First-principles data

## Al4GeO8 in C2/m
LDA results
cell volume per atom: 9.6 Å³/atom

## SnGe2O6 in C2
PBEsol results
remark: doubtful
distance from oxygen to the closest atom in its first coordination shell: 1.761 Å

## ScGeBiTe4, sheet
r²SCAN results
hole effective mass mh* harmonically averaged over directions: 0.422 m0

## ordered GeS0.25Se0.25Te0.5 in Pm
PBEsol results
remark: doubtful: it includes the strain energy of another functional's geometry
formation energy: -0.13 eV/atom

## Nb2CN in Pmmn, +1% uniaxial strain along [001]
PBEsol results
longest Nb bond length in the first coordination shell: 2.264 Å
average transverse strain: -0.272 %

## Pd3PtGe2Si2 in Pm
MACE-MPA-0 (machine-learned potential) results
remark: without LO-TO splitting
highest phonon wavenumber at q = 0 (without LO–TO splitting): 314 cm⁻¹

## D022 NbPd3 in I4/mmm
PBEsol results
cell volume per atom: 14.9 Å³/atom
measured: volume 14.90 Å³/atom (diffraction)

## ordered In0.75Al0.125Ga0.125S in Amm2
MACE-MPA-0 (machine-learned potential) results
formation energy: -0.56 eV/atom

## ordered Sc0.5In0.5N in Pmn21, under uniaxial strain of +0.8% in the [001] direction
LDA results
electron effective mass: 0.36 m0

## Al3P2As in P3m1, -1% uniaxial strain along [0001]
HSE06@PBE results
calculated lowest direct bandgap: 2.484 eV

## fluorite-type silicon(IV) oxide in Fm-3m
MACE-MPA-0+D3(BJ) (machine-learned potential) results
relative energy E_rel (reference: P41212 structure): 1040 meV/atom

## NiSb in P63/mmc, on the lattice of PdSb
PBEsol results
magnetization M: 0.00 μB per atom